Computed values

| crystal | space group | case | theory | remark | result | experimental value |
|---|---|---|---|---|---|---|
| SnCeO4 | P4/mmm | biaxially strained by -4.5% in the (001) plane | HSE06 | - | lattice parameter a 3.537 Å; lattice constant c 5.381 Å; calculated density 7.962 g/cm^3; mean nearest-neighbor separation 2.186 Å; shortest Ce–X distance (X in the first shell) 2.279 Å; largest Ce–ligand distance in the first coordination shell 2.279 Å | - |
| Sc3Te2S2 | C2/m | - | PBEsol | - | lattice parameter a 12.48 Å; b 3.745 Å; lattice constant c 6.868 Å; calculated density 4.751 g/cm^3; mean nearest-neighbor separation 2.659 Å; lattice angle β of the conventional cell 98.39 ° | - |
| ordered Sn0.25Ge0.75O2 | Immm | - | r2SCAN | - | lattice parameter a 5.915 Å; b 6.321 Å; lattice constant c 6.423 Å; calculated density 6.424 g/cm^3; mean nearest-neighbor separation 1.898 Å | - |
| Mg3CdZn4S8 | P3m1 | - | r2SCAN | - | lattice parameter a 3.919 Å; lattice constant c 25.75 Å; calculated density 3.410 g/cm^3; mean nearest-neighbor separation 2.372 Å | - |
| ZrSn2Se6 | R-3 | biaxially strained by -2.4% in the (0001) plane | r2SCAN+D3(BJ) | - | lattice parameter a 6.473 Å; lattice constant c 19.09 Å; calculated density 5.771 g/cm^3; mean nearest-neighbor separation 2.691 Å; shortest Se–X distance (X in the first shell) 2.690 Å; largest Se–ligand distance in the first coordination shell 2.700 Å | - |
| ordered Ta0.5Nb0.5OBr2I | Cm | +0.8% axial strain in the [001] direction | r2SCAN+D3(BJ) | - | lattice parameter a 14.06 Å; b 3.834 Å; lattice constant c 12.19 Å; calculated density 5.186 g/cm^3; mean nearest-neighbor separation 2.328 Å; shortest Br–X distance (X in the first shell) 2.436 Å | - |
| Sc3AlO | Cmmm | - | r2SCAN | - | lattice parameter a 6.171 Å; b 12.85 Å; lattice constant c 4.277 Å; calculated density 3.483 g/cm^3; mean nearest-neighbor separation 2.359 Å | - |
| SnPbSSe | P2/m | -1.5% axial strain in the [100] direction | r2SCAN | - | lattice parameter a 7.238 Å; b 4.254 Å; lattice constant c 7.405 Å; calculated density 6.752 g/cm^3; mean nearest-neighbor separation 2.972 Å; shortest Sn–X distance (X in the first shell) 2.952 Å | - |
| Rh4Ta3Hf | Cm | biaxially strained by -0.8% in the (001) plane | PBEsol | - | lattice parameter a 5.692 Å; b 9.024 Å; lattice constant c 5.382 Å; calculated density 14.93 g/cm^3; mean nearest-neighbor separation 2.637 Å; shortest Rh–X distance (X in the first shell) 2.620 Å | - |
| AuAlTe2 | I-42d | - | r2SCAN | - | lattice parameter a 6.264 Å; lattice constant c 12.24 Å; calculated density 6.627 g/cm^3; mean nearest-neighbor separation 2.668 Å | - |
| ordered AgGaS0.5Te1.5 | C2 | pressure: 4.5 GPa | HSE06 | - | lattice parameter a 12.67 Å; b 6.196 Å; lattice constant c 5.970 Å; calculated density 6.130 g/cm^3; mean nearest-neighbor separation 2.441 Å; shortest Ga–X distance (X in the first shell) 2.288 Å | - |
| CdNaTlO2 | C2/m | - | HSE06 | doubtful: two programs disagree under PBEsol | lattice parameter a 12.76 Å | - |
| YTeF | C2/m | - | HSE06 | - | lattice parameter a 7.184 Å; b 4.149 Å; lattice constant c 10.12 Å; calculated density 5.338 g/cm^3; mean nearest-neighbor separation 2.708 Å; average distance from Y to its 6 nearest neighbors 2.708 Å | - |
| calcite-type GaBO3 | - | -0.8% axial strain in the [0001] direction | PBEsol | - | lattice parameter a 4.597 Å; lattice constant c 14.06 Å; calculated density 4.977 g/cm^3; mean nearest-neighbor separation 1.505 Å; shortest O–X distance (X in the first shell) 1.382 Å; largest O–ligand distance in the first coordination shell 1.382 Å | unstrained GaBO3 (R-3c): a = 4.566, c = 14.176 Å (single crystal, 100 K, single-crystal X-ray diffraction) |
| Ba4PI4Br | C2/m | - | r2SCAN | - | lattice parameter a 21.47 Å; b 4.844 Å; lattice constant c 9.275 Å; calculated density 4.168 g/cm^3; mean nearest-neighbor separation 3.349 Å; lattice angle β of the conventional cell 105.3 ° | - |
| TlAgSe | Pnma | biaxially strained by -2.4% in the (010) plane | HSE06 | - | lattice parameter a 8.259 Å; b 4.790 Å; lattice constant c 7.441 Å; calculated density 8.829 g/cm^3; mean nearest-neighbor separation 2.860 Å; shortest Ag–X distance (X in the first shell) 2.660 Å | TlAgSe (Pnma): a = 7.476, b = 4.638, c = 8.69 Å (diffraction, on the paper's own axes); unstrained TlAgSe (TiNiSi type, Pnma): density = 8.93 g/cm³ (X-ray diffraction) |